DFT results

* ordered PbS0.5Te0.5 (P4/mmm): HSEsol calculated bandgap 0.41 eV
* UNiSb2 (P4/nmm): HISS (remark: not the ground state) calculated bandgap 0.00 eV
* ordered MgS0.25Te0.75 (R3m): DFT (PBEsol) lowest ω_opt(Γ) (< 0 if imaginary) 28.10 1/cm
* Zr2Ta2NbFe (C2/m): BLYP (remark: doubtful: it includes the strain energy of another functional's geometry) E_f -0.09 eV per atom
* B20 MnSi, at 15 GPa: SevenNet-0 (machine-learned potential) cell volume per atom 10.7 A^3/atom [measured: MnSi (P213) at ambient pressure: volume = 11.82 Å³/atom (diffraction)]
* InGaAl5N7 (R3m): PET-OMAD-S (machine-learned potential) (remark: without LO-TO splitting) highest-frequency Γ mode without LO–TO splitting 825 1/cm
* Na5InF8 (I-4): sX-LDA calculated bandgap 6.90 eV
* Hg2SiSe4 (I-42m): HSE06 hybrid DFT bulk modulus 31 GPa
* InAl2 (P-3m1): rSCAN calculated bandgap 0.00 eV
* C2H6Mg (P2_1/c): rVV10 average electron effective mass 0.47 m_e
* TaNiGa (P-62m): DFT-LDA (remark: doubtful: it includes the strain energy of another functional's geometry) ΔE relative to F-43m 19.79 meV/atom
* Fe3Co6Ni2Pd4 (Cm), Cm-type order, 67% pairs of dissimilar atoms: HSE06 hybrid DFT net magnetization 1.64 μB/atom
* V5Mn4Cu (P4/mmm): MACE-MPA-0 (machine-learned potential) elastic modulus C44 67.89 GPa, ν_H 0.339, v_L (polycrystal) 6.180 km s⁻¹, polycrystalline shear wave velocity 3.048 km s⁻¹, Debye temperature (elastic) 443.9 K
* RuO2 (P4_2/mnm), -3% (001) biaxial strain: DFT (PBEsol) density of states within about 0.2 eV of the Fermi energy 0.548 states/eV per atom, elastic strain energy 27.38 meV/atom, mean in-plane stress (negative in compression) -14.58 GPa
* Zr2TiGe (Cmcm): WC (remark: doubtful: it includes the strain energy of another functional's geometry) E_f -0.41 eV per atom
* HfSiSe (P4/nmm), +2% (100) biaxial strain: DFT-LDA cell volume per atom 17.6 A^3/atom [measured: unstrained HfSiSe (P4/nmm): volume = 18.27 Å³/atom (diffraction)]
* hR24-WB3: SCAN density of states within about 0.2 eV of the Fermi energy 0.089 states/eV per atom
* ordered In0.6Al0.4P0.6Sb0.4 (Imm2), uniaxial strain ε = +0.5% along [100]: GW (G₀W₀@HSE06) calculated bandgap 1.31 eV
* MgTe (P4_2/mnm), uniaxial strain ε = +0.5% along [100]: RS-DDH calculated min. direct gap 3.579 eV, median optical transition energy 6.172 eV [measured: unstrained MgTe (F-43m): band gap = 3.5 eV (quoted in the Experimental column of Table 1)]
* Rh6FeIr (P-3m1): BEEF-vdW net magnetization 0.55 μB/atom
* Ga2Si2O7 (C2/m), uniaxial strain ε = -2.4% along [001]: DFT-LDA average electron effective mass 0.39 m_e
* Ge5C3 (P-4m2): HSE06 hybrid DFT calculated bandgap 0.00 eV
* Cd7BeSeTe7 (R3m): r2SCAN meta-GGA average electron effective mass 0.13 m_e
* Pb2P3O10 (Cm): DFT (PBEsol) cell volume per atom 13.2 A^3/atom
* NaGaTe2 (I4/mcm), at the lattice parameters of InGaTe2: DFT (PBEsol) (remark: doubtful: the gap is so narrow that the bands may be crossed or inverted) calculated bandgap 0.12 eV
* VCrPt6 (P4/mmm), -1.5% (001) biaxial strain: HSE06 hybrid DFT mean in-plane stress (negative in compression) -4.873 GPa
* UAsTe (P4/nmm): MACE-MPA-0 (machine-learned potential) lowest ω_opt(Γ) (< 0 if imaginary) 55.64 1/cm
* Nb2ZnAl3 (R-3m): N12 E_f -0.35 eV per atom
* C6H6BFO2 (P2_1/c), -1% (010) biaxial strain: rVV10 cell volume per atom 9.2 A^3/atom [measured: unstrained C6H6BFO2 (P21/c): volume = 9.74 Å³/atom (100 K, diffraction)]
* CoNiCl6 (P-31m), uniaxial strain ε = +3% along [0001]: rev-vdW-DF2 spin polarization near E_F 97.35 %, maximum site-projected spin moment 0.760 μ_B, elastic strain energy 4.808 meV/atom, applied uniaxial stress (σ > 0 for tension) 2.682 GPa
* NbCo2Pt (P4/mmm): r2SCAN meta-GGA E_f -0.31 eV per atom
* C6H16I2N2Pd (C2/c), at 4 GPa: r2SCAN-L (remark: doubtful) hole effective mass m_h* harmonically averaged over directions 1.748 m_e